Computed values

| crystal | symmetry | system | theory | remark | result | measured |
|---|---|---|---|---|---|---|
| monoclinic MnVO4 | C2/m, monoclinic | - | r2SCAN+U | - | calculated smallest direct gap 1.60 eV | - |
| VGe | Pnma | - | r2SCAN | - | maximum local magnetic moment 1.48 Bohr magnetons; volume magnetization μ0M 0.00 T; abs(P(EF)) 0.00 %; energy by which FM order is favored over the best competing order -82 meV per magnetic atom | - |
| BaMnO3 | P63cm | - | r2SCAN | - | maximum local magnetic moment 2.39 Bohr magnetons; volume magnetization μ0M 0.00 T; energy by which FM order is favored over the best competing order -153 meV per magnetic atom | ordered moment 1.31 μB (for Mn, at 1.7 K, by neutron diffraction, on a powder) |
| dolomite-type CaSn(BO3)2(01-12) | - | - | r2SCAN | - | ionization potential 7.69 eV | - |
| TaB | Cmcm | spin-orbit: if heavy | Ziman's formula (on r2SCAN's electron-phonon coupling, with PBEsol's spin-orbit correction) | - | phonon-limited TCR at 300 K (r2SCAN, including any SOC correction) 0.439 % per K | - |
| SrCaV2O6 | Pmn21 | wavelength: 633, thickness: 10 | r2SCAN | - | a* -1; colour coordinate b* -17; CIELAB chroma 17; solar absorptance of a flat surface 67 %; light transmittance τv of a layer of thickness 10 nm under daylight illumination 92 %; hyperbolic bandwidth 0.00 eV | - |
| orthorhombic TlBiS4 | Ibca, orthorhombic | temperature: 900, bands: hse06, carriers: electrons, doping: 19 | phonons at Γ and the response to a field (r2SCAN+rVV10) | - | DC dielectric constant specified in the AMSET settings 39.4; effective polar-mode energy Epo 20 meV | - |
| monoclinic CdInGaGeN4 | Pc, monoclinic | - | QSGW | - | QSGW direct band gap 2.62 eV | - |
| trigonal PoTe | P3221, trigonal | - | r2SCAN+rVV10 | - | total magnetic moment per atom 0.00 μ_B/atom | - |
| HgB2S2 | P-3m1 | - | r2SCAN+rVV10 | - | total magnetic moment per atom 0.00 μ_B/atom | - |
| monoclinic SrNd3Ti4O12 | Pm, monoclinic | - | r2SCAN | 4f moments left out; the magnetic order is undecided | maximum local magnetic moment 0.52 Bohr magnetons; volume magnetization μ0M 0.14 T; abs(P(EF)) 97 %; energy by which FM order is favored over the best competing order 1 meV per magnetic atom | - |
| cubic Co3Si7 | Im-3m, cubic | - | r2SCAN | - | attenuation length at a wavelength of 30.4 nm from time-dependent DFT 46.5 nm; attenuation length at a wavelength of 58.4 nm from time-dependent DFT 16.9 nm; R(30.4 nm) from TDDFT 0.44 %; R(58.4 nm) from TDDFT 25.6 % | - |